Calculated properties

formula & symmetry & case & theory & remark & result & experiment \\
\hline
bixbyite In2O3 & Ia-3 & on the r2SCAN structure & r2SCAN with independent particles and G0W0's gap, at 589 nm & - & refractive index 2.02; birefringence 0.000 & refractive index = 2.1 \\
Bi2Ga4O9 & Pbam & - & vdW-DF-cx & - & lattice constant a 7.912 Å; lattice constant b 8.354 Å; lattice constant c 5.935 Å & a = 7.93, b = 8.305, c = 5.898 Å (300 K, diffraction, on the paper's own axes) \\
alpha-diplatinum silicide & - & - & optB86b-vdW & - & volume 15.6 Å³ per atom & volume = 15.49 Å³/atom (diffraction) \\
LiNO3 (lithium nitrate) & R-3c, No. 167 & - & optB86b-vdW & - & volume 9.6 Å³ per atom & - \\
lithium triniobate (LiNb$_3$O$_8$) & P2$_1$/c & - & revPBE & - & formation energy -2.48 eV per atom & - \\
perovskite potassium trifluoronickelate & - & - & HSE06 & in its own antiferromagnetic order & net magnetic moment 0.00 μB per atom & - \\
strontium boride (SrB$_6$) & Pm$\bar{3}$m & - & PBEsol & - & formation energy -0.45 eV per atom & formation enthalpy = -50.4 kcal/mol (298 K) \\
CsErZnSe$_3$ & Cmcm & - & revPBE & - & volume 32.4 Å³ per atom & volume = 29.45 Å³/atom (153 K, diffraction) \\
cubic potassium tantalum oxide & - & - & r2SCAN+D3 & without LO-TO splitting & highest zone-center phonon frequency 539 cm⁻¹ & highest zone-centre phonon = 543 cm⁻¹ (powder, 300 K, infrared reflectivity) \\
D022 TaPd$_3$ & I4/mmm & - & revPBE+D3 & - & formation energy -0.51 eV per atom & formation enthalpy = -144.4 kJ/mol (direct synthesis calorimetry at 1473 K) \\
Th3P4-type La$_3$Te$_4$ & - & on the r2SCAN+rVV10 structure & HISS & - & calculated band gap 0.00 eV & - \\
3R-silver indium oxide & - & - & SCAN & - & formation energy -1.23 eV per atom & - \\
KF & Fm-3m & - & RPBE & - & isotropic shear modulus 14.0 GPa; isotropic Young's modulus 35.0 GPa; isotropic Poisson's ratio 0.245; elastic constant C11 43.3 GPa; elastic constant C12 12.6 GPa; elastic constant C13 12.6 GPa & shear modulus = 17 GPa (rocksalt), Young's modulus = 41 GPa, Poisson's ratio = 0.28, C11 = 64.8 GPa (single crystal, 300 K), C12 = 15.2 GPa (single crystal, 300 K) \\
spinel cadmium thioindate & - & on the r2SCAN structure & CAM-B3LYP & - & calculated least direct gap 4.90 eV & smallest direct gap = 2.62 eV (spinel, 300 K, allowed transition, optical) \\
cubic thallous iodide & - & - & optB86b-vdW & - & TO phonon at Γ 35.2 cm⁻¹ & zone-centre TO phonon = 52 cm⁻¹ (CsCl type) \\
BGO (bismuth orthogermanate) & - & - & PBE & - & lattice constant a 10.706 Å & a = 10.52 Å \\